Within GGA-PBEsol, Rh<sub>2</sub>Cu<sub>2</sub>Zn<sub>3</sub> (space group R-3m) is found to have a V/N of 12.7 Å³ per atom.

Within GGA-PBEsol, BaSn<sub>5</sub>Te<sub>6</sub> (space group C2/m) is found to have a V/N of 33.0 Å³ per atom.

Within GGA-PBEsol, TaTi2C3 (space group P-3m1) is found to have a V/N of 10.3 Å³ per atom.

Within r²SCAN, ordered Rb<sub>0.5</sub>Li<sub>0.5</sub>HBr<sub>2</sub> (space group I222) is found to have a V/N of 27.3 Å³ per atom.

Ti<sub>6</sub>ZnSn (space group P4/mmm) was studied in MACE-MPA-0 (machine-learned potential), where its V/N equals 17.1 Å³ per atom.

Sb<sub>3</sub>As<sub>5</sub>Te<sub>6</sub> (space group Pm) was studied in SCAN+rVV10 (remark: doubtful: it relaxed to a cell whose proportions differ from the given one's by over 8%), where its V/N equals 27.3 Å³ per atom.

MoCo<sub>2</sub>Al (space group Fm-3m) was studied in PET-OMat-S (machine-learned potential), where its V/N equals 12.7 Å³ per atom.

In the lab, KMnF3 (Pm-3m) shows a volume of 14.65 Å³/atom (293 K, diffraction). Within GGA-PBEsol, potassium trifluoromanganate (space group P2<sub>1</sub>/m) (remark: not the ground state) is found to have a V/N of 14.5 Å³ per atom.

Within PET-OMat-S (machine-learned potential), Pd<sub>8</sub>Sn<sub>3</sub> (space group C2/m) is found to have a V/N of 16.7 Å³ per atom.

CoCu<sub>3</sub>Al<sub>4</sub> (space group P4/mmm) was studied in r²SCAN, where its V/N equals 12.5 Å³ per atom.

Ta<sub>3</sub>FeIr<sub>4</sub> (space group Cmmm) was studied in PET-OMat-S (machine-learned potential), where its V/N equals 15.4 Å³ per atom.

Within HSE, BaPb3SeS3 (space group I4/mmm) is found to have a V/N of 28.9 Å³ per atom.

Within SevenNet-0 (machine-learned potential), ScHfPd<sub>6</sub> (space group P4/mmm) is found to have a V/N of 16.2 Å³ per atom.

Cr<sub>2</sub>AgS<sub>4</sub> (space group C2/m) was studied in GGA-PBEsol, where its V/N equals 17.4 Å³ per atom.

Within HSE, FrAuSe (space group Cmcm) is found to have a V/N of 39.9 Å³ per atom.

Experimentally, CuWO4 (P-1) has a volume of 11.10 Å³/atom (diffraction). triclinic CuWO4 (space group P-1) was studied in HSE (remark: not the ground state), where its V/N equals 11.4 Å³ per atom.

Ta<sub>3</sub>TiMn<sub>8</sub>Al<sub>4</sub> (space group Pm-3m) was studied in GGA-PBEsol, where its V/N equals 12.9 Å³ per atom.

Within GGA-PBEsol, MgZn<sub>2</sub>S<sub>3</sub> (space group I-4m2) is found to have a V/N of 20.3 Å³ per atom.

Within r²SCAN, GeSiC (space group I-4m2) is found to have a V/N of 14.0 Å³ per atom.

Ru3Ni2Al5 (space group P2/m) was studied in r²SCAN, where its V/N equals 12.7 Å³ per atom.

InAl<sub>3</sub>As<sub>3</sub>Bi (space group Cm) was studied in r²SCAN, where its V/N equals 26.4 Å³ per atom.

Within GGA-PBEsol, SnPb<sub>2</sub>CdS<sub>4</sub> (space group P4/mmm) is found to have a V/N of 23.8 Å³ per atom.

Within r²SCAN, RbSe (space group P-62m) is found to have a V/N of 39.4 Å³ per atom.

Within AM05, CoNiAgAl<sub>3</sub> (space group I4/mmm) is found to have a V/N of 12.9 Å³ per atom.